{"compound": "LaMg4O(BO3)3", "space_group": "Cm", "method": "r2SCAN meta-GGA", "formation energy [eV/atom]": -2.94}
{"compound": "tetragonal Zr₆Fe₁₆Si₇", "space_group": "I4/mmm", "method": "r2SCAN meta-GGA", "cell volume per atom [Å³/atom]": 13.6}
{"compound": "stannite-type CuZn₂GaS₄", "method": "AMSET without the carriers' screening of phonons (r2SCAN's bands fitted to HSE06's, with spin-orbit coupling)", "AMSET electron drift mobility at T = 600 K [cm²/Vs]": 107, "n-type PF_max at 600 K calculated with AMSET [μW/(cm K²)]": 4.6, "n-type Seebeck coefficient S (10¹⁹ cm⁻³, 600 K, AMSET) [μV/K]": -192, "ZT at optimal n-type doping (T = 600 K, assumed κL)": 0.23, "μe (AMSET, 600 K, second-best axis) [cm²/Vs]": 105, "electron POP scattering rate at 600 K (undoped crystal) [per ps]": 68.9}
{"compound": "AgInTe2", "space_group": "I-42d", "measured": "thermal conductivity 0.8 W/(m K) (chalcopyrite, polycrystal, total thermal conductivity)", "method": "Boltzmann equation in r2SCAN+rVV10", "wave-like tunneling fraction of the lattice thermal conductivity at room temperature from the Boltzmann transport equation with r2SCAN [%]": 5.81, "κL,max/κL,min (r2SCAN+vdW, 300 K)": 1.09, "lowest directional κL at room temperature (r2SCAN+vdW) [W/mK]": 1.54, "mode-averaged phonon linewidth normalized by frequency at room temperature in r2SCAN with van der Waals corrections [%]": 5.0, "r2SCAN BTE lattice thermal conductivity at room temperature, averaged over x, y and z [W/mK]": 1.58}
{"compound": "orthorhombic Cu₂CdSiTe₂S₂", "space_group": "Fmm2", "system": "gap: HSE06, wavelength: 589, thickness: 500", "method": "r2SCAN with independent particles and HSE06's gap", "polarization-dependent absorption edge shift [eV]": 0.26, "absorption coefficient at 589 nm [per μm]": 5.07, "maximum theoretical power conversion efficiency (PCE) of a solar absorber layer 500 nm thick [%]": 23.2, "electronic contribution to the relative permittivity at the independent-particle level": 7.86}
{"compound": "ilmenite cadmium metastannate", "method": "HSE06, with r2SCAN's spin-orbit correction", "computed bandgap of the photodiode absorber [eV]": 2.79}
{"compound": "monoclinic SbSe₂", "space_group": "C2/m", "method": "r2SCAN meta-GGA", "computed direct band gap [eV]": 1.13}
{"compound": "Ba2NiReO6", "space_group": "Fm-3m", "method": "Meep, on r2SCAN", "dense-line contrast of the mask [%]": 99.9, "mask-induced best-focus difference between two pitches [nm]": 16.6}
{"compound": "ilmenite sodium metabismuthate", "system": "(0001)-oriented surface", "method": "r2SCAN meta-GGA", "ionization potential [eV]": 6.05}
{"compound": "PrCu2Sn2", "space_group": "P4/nmm", "method": "r2SCAN meta-GGA", "ratio of the second-largest to the largest principal plasma energy": 1, "α_sol (flat surface) [%]": 41, "luminous transmittance in daylight (10 nm film) [%]": 21, "quasi-static Q_LSPR (−ε1/ε2) at 633 nm": 0.00, "reflectivity at 633 nm [%]": 54, "reflectance difference between polarizations at 633 nm [points]": 3}
{"compound": "rhombohedral Ba₃Lu₄O₉", "space_group": "R3", "method": "r2SCAN, of the electrons alone, at long wavelengths", "n_max − n_min": 0.035, "index of refraction": 2.003}
{"compound": "Sn3Se4", "space_group": "Pbam", "method": "r2SCAN meta-GGA", "net magnetic moment μ [μB per atom]": 0.00}
{"compound": "La3Mg4Si4", "space_group": "Immm", "method": "r2SCAN meta-GGA", "volumetric mass density [g/cm3]": 4.02, "E_hull (compound itself excluded from the hull) [meV/atom]": 38, "cohesive energy per atom [eV/atom]": 3.92, "Fermi-level density of states [per eV per atom]": 0.36}
{"compound": "orthorhombic Mg₂Ir₂Ge", "space_group": "Immm", "method": "r2SCAN, from the Fermi surface", "directionally averaged Drude plasma energy [eV]": 5.53}
{"compound": "beta-niobium hemicarbide", "system": "(101̄0)-oriented surface", "method": "r2SCAN meta-GGA", "γ_surf [J/m^2]": 3.10}
{"compound": "orthorhombic Sb₄Se₃S₃", "space_group": "Pmc2₁", "measured": "Sb4Se3S3 (alloy, Pnma): band gap 1.33 eV (nanostructure, optical absorption)", "method": "HSE06+D3", "computed band gap [eV]": 1.40}